When KNp2Se6 in Immm, #71 is calculated with HISS, the largest spin moment on one atom is 2.962 μB.
We ran PBEsol on rutile SnO2 in P42/mnm, #136 and found that its volume is 12.2 Å³ per atom. Experimentally, it has a volume of 11.92 Å³/atom (diffraction).
We ran WC on WO2 in I41/amd and found that its density of states within about 0.2 eV of the Fermi level is 0.280 states/eV per atom and its energy relative to the rutile structure is 109.9 meV/atom.
When TaNbMo2 in Pmmm, #47 (-3% biaxial strain in the (010) plane) is calculated with rSCAN, the density of states within about 0.2 eV of the Fermi level is 0.648 states/eV per atom and the mean Fermi velocity is 7.112 10⁵ m/s.
We ran r2SCAN on Cs2PbTe2 in Ibam (+2.4% biaxial strain in the (001) plane, other dimensions held) (remark: doubtful) and found that its mean electron mass is 1.35 electron masses.
We ran r2SCAN on Sc2Ir2Al in Immm, #71 and found that its volume is 17.7 Å³ per atom.
When CsClF2 in P63/mmc, #194 is calculated with BLYP, the bulk modulus is 14 GPa.
We ran PBEsol+DMFT on Co8Pt in I4/mmm, #139 (+0.5% uniaxial strain along [110]) and found that its largest lasting moment of a d shell in the paramagnet is 0.759 μB, its largest instantaneous moment of a d shell is 1.622 μB and its mass enhancement of the quasiparticles is 2.179.
We ran mBEEF on Ge4SiC3 in Pmm2, #25 (at 4 GPa) and found that its calculated band gap is 0.00 eV.
We ran r2SCAN on Ca2LaInS4 in P2/m (-1.2% biaxial strain in the (001) plane) and found that its volume is 25.3 Å³ per atom.
When CaGeTe2 in P4/mmm, #123 is calculated with HSE06, the density is 5.142 g/cm³ and the mean distance to the nearest neighbour is 3.093 Å.
When LiAlS2 in R3m is calculated with PET-MAD-S 1.6 (machine-learned potential) (remark: without LO-TO splitting), the top optical phonon is 510 cm⁻¹.
When GeSn11 in P31m, #157 is calculated with GFN1-xTB (tight binding) (remark: without LO-TO splitting), the top optical phonon is 235 cm⁻¹.
When MoIr in Pmma, #51 (on the lattice of NbIr) is calculated with r2SCAN, the density of states within about 0.4 eV of the Fermi level is 0.669 states/eV per atom.
We ran PBEsol on Ti2W2CoPt3Si8 in C2/m (at 8 GPa) and found that its volume is 13.5 Å³ per atom.
When In2Ga2AlSb5 in C2221 (+1% biaxial strain in the (001) plane) is calculated with SCAN0, the calculated band gap is 1.08 eV.
We ran PET-OMAD-S (machine-learned potential) on In2AlGaS4 in P1, #1 and found that its energy of formation is -0.67 eV per atom.
We ran MACE-MPA-0 (machine-learned potential) on SrAu5Zn in I-4m2 and found that its energy of formation is -0.43 eV per atom.
We ran PBEsol on BaFeRhO6 in P312, #149 (at 1.5 GPa) (remark: doubtful) and found that its density of states within about 0.2 eV of the Fermi level is 0.246 states/eV per atom, its spin polarisation near the Fermi level is 44.70 %, its shear modulus (Hill average) is 38.60 GPa, its Young's modulus (Hill average) is 103.3 GPa, its elastic constant C11 is 214.7 GPa and its elastic constant C12 is 124.1 GPa.
We ran LDA on HfNb3O8 in R-3m, #166 (-2% biaxial strain in the (0001) plane) and found that its density of states within about 0.4 eV of the Fermi level is 0.895 states/eV per atom.
We ran HSEsol on gamma-SeO2 (-1% biaxial strain in the (001) plane) and found that its calculated band gap is 5.07 eV.
We ran PBEsol on Hf2Pt2S3Se5 in P3m1 and found that its calculated smallest direct gap is 0.973 eV.
We ran LDA on Ag2HfCl6 in R-3, #148 and found that its volume is 21.9 Å³ per atom.
We ran mBJ on CdTiSO6 in P-31c and found that its calculated smallest direct gap is 3.811 eV.
When Mn2FeCoO4 in I-4, #82 is calculated with HSE06 (remark: not the ground state; doubtful), the calculated band gap is 0.46 eV.
When CoPt2PdGe4 in Pm is calculated with PET-OMat-S (machine-learned potential), the bulk modulus is 137 GPa.
We ran PBEsol+D3(BJ) on LiBa2CuAs2 in P-6m2, #187 (remark: doubtful: it includes the strain energy of another functional's geometry) and found that its energy of formation is -0.87 eV per atom.
When NpO2F2 in R-3m, #166 is calculated with rVV10+SOC, the largest spin moment on one atom is 0.846 μB and the largest orbital moment on one atom, in size is 0.560 μB.
We ran MEAM (force field) on Fe3CoNi8 in Cmmm (+1% biaxial strain in the (001) plane) and found that its volume is 11.4 Å³ per atom.
When Sc6PtS2 in P-62m, #189 is calculated with PBEsol (remark: without LO-TO splitting), the top optical phonon is 292 cm⁻¹.
We ran HSE06+D3 on HgN3 in P21/c, #14 and found that its calculated band gap is 3.45 eV.
We ran HSE06 on V2Co in I4/mcm and found that its energy of formation is 0.13 eV per atom.